Within HSE06, tantalum pentoxide (Ta<sub>2</sub>O<sub>5</sub>) in C2 is found to have a calculated least direct gap of 4.31 eV. In experiments on Ta2O5 (Amm2), the band gap is 4.0 eV (powder, diffuse reflectance).
Within HSEsol, potassium zinc tin antimonide (K<sub>4</sub>Zn<sub>7</sub>Sn<sub>6</sub>Sb<sub>10</sub>) in R3c is found to have a net magnetic moment of 0.00 μB/atom.
thallium calcium oxide (Tl<sub>4</sub>CaO<sub>3</sub>) in R-3m (carriers: both) was studied in HSE06, where its complexity factor of the holes in HSE06 equals 9.5, its assured complexity factor of the holes in HSE06 equals 9.5, its least vertical distance from the holes' band to the next, near its edge, in HSE06 equals 0.49 eV and its mean mass of the heavier carrier in HSE06 equals 0.62 mₑ.
Within GGA-PBEsol, ScNi<sub>2</sub>Cu<sub>2</sub>Zn intermetallic in Cmmm is found to have a density of 7.41 g/cm³, an energy above competing phases of 51 meV/atom and a states at Fermi level of 0.64 per eV per atom.